DFT results

PBEsol with the coupling to phonons predicts that Re2BeAl (space group P4mm, #99) has a γ of 4.71 mJ/(mol K²).
r²SCAN predicts that orthorhombic samarium manganite (remark: 4f moments left out) has a maximum local moment m_max of 3.24 μ_B, a magnetic polarization J of 0.00 T and an energy change from FM to the most stable non-FM ordering of -6 meV per magnetic atom.
rev-vdW-DF2 predicts that Sr2InN (space group Cmcm, #63) has a ΔH_f of -0.63 eV per atom.
r²SCAN predicts that ZrB6 (space group Pm-3m) has a mass per unit volume of 3.86 g/cm3, an energy above the convex hull of competing phases of 383 meV per atom and a cohesive energy of the solid of 6.19 eV per atom.
r²SCAN+rVV10 gives TiO(SeO4) (space group Pnma, #62) a ΔH_f of -1.77 eV per atom.
r²SCAN gives KAuCd4As2 (space group R-3m) a V/N of 26.2 Å^3/atom.
r²SCAN+D4 predicts that BiBr3 (bismuth bromide) (space group R-3, #148) has a V/N of 36.0 Å^3/atom. As measured, BiBr3 (C2/m) has a volume of 36.37 Å³/atom (diffraction).
phonons at Γ and the response to a field (r²SCAN+rVV10) predicts that InGa2AsTe3 (space group Cm, #8) (temperature: 300, bands: hse06, carriers: holes, doping: 19) has a total (electronic + ionic) dielectric constant passed to AMSET of 13.7 and an effective polar-optical-phonon (POP) energy of 22 meV.